DFT results

Task: estimate the r²SCAN result for orthorhombic WMoSTe3 (Imm2, orthorhombic) (remark: doubtful: it includes the strain energy of another functional's geometry).
Answer: formation energy -0.32 eV/atom

Task: estimate the PET-OMAD-S (machine-learned potential) result for cubic MgAl2 (Fd-3m, cubic).
Answer: volume 18.6 Å³/atom

Q: What does PBEsol give for an isolated sheet of HfSn3Se8?
A: The lattice constant a is 3.768 Å, the lattice constant b is 13.19 Å, the mean distance to the nearest neighbour is 2.689 Å, the height between the outermost atoms is 3.216 Å, the shortest distance from Sn to its first shell of neighbours is 2.696 Å and the longest distance from Sn to its first shell of neighbours is 2.757 Å.

Q: What does WC give for orthorhombic V2RuCoSi2 (Pmn21, orthorhombic)?
A: The volume is 12.7 Å³/atom.

Q: What does r²SCAN give for an isolated sheet of GeS2 (+1.5% uniaxial strain in its plane, at right angles to a shortest lattice vector)?
A: The theoretical band gap is 1.74 eV.

Q: What does PET-OMAD-S (machine-learned potential) give for cubic CsPbCl3 (Pm-3m, cubic)?
A: The longitudinal speed of sound in a polycrystal is 3.032 km/s, the transverse speed of sound in a polycrystal is 1.538 km/s and the elastic Debye temperature is 156.2 K.
Experiment gives CsPbCl3 (Pm-3m) a longitudinal speed of sound of 2.594 km/s (cubic perovskite, single crystal, 323 K, isotropic Hill average from single-crystal elastic constants, ultrasonic pulse), a transverse speed of sound of 1.166 km/s (cubic perovskite, 323 K, isotropic Hill average from single-crystal constants, pulse ultrasonic elastic constants) and a Debye temperature of 119 K (cubic perovskite, single crystal, 323 K, from elastic constants, isotropic Hill average from single-crystal elastic constants, ultrasonic pulse).

Q: What does MACE-MPA-0 (machine-learned potential) give for tetragonal Sr2Ir2O5 (P4/mmm, tetragonal)?
A: The lowest optical phonon at the zone centre (negative if imaginary) is -189.9 cm⁻¹.

Q: What does SCAN give for cubic Mn3GaN (Pm-3m, cubic) (remark: doubtful)?
A: The volume is 11.9 Å³/atom.
When it is measured, the volume is 11.85 Å³/atom (diffraction).

Task: estimate the r²SCAN result for willemite-II Si3N4 (+2% uniaxial strain along [111], other dimensions held).
Answer: theoretical band gap 4.59 eV
Experiment gives unstrained Si3N4 (amorphous) a band gap of 5.0 eV (stoichiometric).

Q: What does PW91+SOC give for an isolated sheet of SnSTe (on the lattice of MoSTe)?
A: The density of states within about 0.2 eV of the Fermi level is 0.790 states/eV per atom.

Task: estimate the PBEsol result for monoclinic B12GeC2 (Cm, monoclinic).
Answer: volume 8.0 Å³/atom

Q: What does LDA give for an isolated sheet of GaP?
A: The lowest optical phonon at the zone centre (negative if imaginary) is -103.7 cm⁻¹.